Calculated properties

Calculations on CaAl2SiO6 (C2, monoclinic) with r2SCAN+U ΔSCF, scaled to measurement yield an estimated energy of Ce³⁺'s lowest 4f-5d absorption of 3.57 eV.

Calculations on interstitial H in Ag3TaTe2Se2 (Cmm2) with the study of a defect in HSE06 (with r2SCAN's lattice and size correction) yield a defect's donor level by HSE06, below the conduction-band bottom of 1.29 eV, a defect's acceptor level by HSE06, above the valence-band top of 0.74 eV, a defect's deepest level by HSE06, from the nearer band edge of 0.74 eV and a formation energy of interstitial H⁺ at the valence-band top, from H2 gas, by HSE06 of 1.54 eV.

With r2SCAN+rVV10, we obtain for GdHg8Zn7PSe8S7 (R3m, rhombohedral) a density of 6.61 g/cm³, an energy above competing phases of 151 meV/atom and a cohesive energy of 2.70 eV/atom.

With r²SCAN, we obtain for Hf3N4 (trihafnium tetranitride) (C2/m, monoclinic) a volume of 13 Å³ per atom. Experiment gives Hf3N4 (I-43d) a volume of 10.75 Å³/atom (diffraction).

With r²SCAN, we obtain for K3PtO4 (P4/mmm, tetragonal) a net moment of 0.0 μB per atom.

With r²SCAN, we obtain for Cs2Rb6K6Si4Te3F24 (R-3m) a shear modulus of 8 GPa and a Young's modulus of 20 GPa.

With r2SCAN+rVV10, we obtain for the (100) Gd2IrTe surface (Pnma, orthorhombic) a work function of 4.4 eV.

With r2SCAN+rVV10, we obtain for the (010) Ag12TcAs3Se16 surface (Cm, monoclinic) a surface energy of 0.4 J/m².